First-principles data

[GAM] Cs2Li2ZrSe4 in C222: atomic volume = 34.6 A^3/atom
[HSE06] IrNi2Si4 in #166: atomic volume = 13.4 A^3/atom
[SevenNet-0 (machine-learned potential)] Sr2CuH6 in #164: atomic volume = 12.0 A^3/atom
[vdW-DF2] tellurium (Te) in #221: atomic volume = 37.0 A^3/atom [experimental value: Te (P3221): volume = 33.77 Å³/atom (diffraction)]
[PBEsol] dilithium cyanamide (Li2CN2) in #139, -1% biaxial strain parallel to (001): atomic volume = 11.5 A^3/atom [experimental value: unstrained Li2CN2 (I4/mmm): volume = 11.78 Å³/atom (diffraction)]
[rVV10] C3H5N5 in #14, under 1 GPa: atomic volume = 8.3 A^3/atom [experimental value: C3H5N5 (P21/c) at ambient pressure: volume = 9.31 Å³/atom (295 K, diffraction)]
[PBEsol] CaPdSe2O6 in #15: atomic volume = 14.5 A^3/atom
[GFN1-xTB (tight binding)] GaAl4As5 in I-4m2: atomic volume = 22.1 A^3/atom
[TPSS] niobium monoarsenide (NbAs) in #109: atomic volume = 17.7 A^3/atom [experimental value: volume = 17.39 Å³/atom (diffraction)]
[rVV10] C12H10CuN12 in P-1, -0.75% biaxial strain in the (001) plane: atomic volume = 10.4 A^3/atom [experimental value: unstrained C12H10CuN12 (P-1): volume = 10.92 Å³/atom (293 K, diffraction)]
[r²SCAN+rVV10] gray arsenic in #166, +3% strain applied along the [11-20] axis: atomic volume = 22.0 A^3/atom [experimental value: unstrained As (R-3m): volume = 21.30 Å³/atom (4 K, diffraction)]
[SCAN] Pb3HgTe4 in P4/mmm, at 6 GPa: atomic volume = 29.3 A^3/atom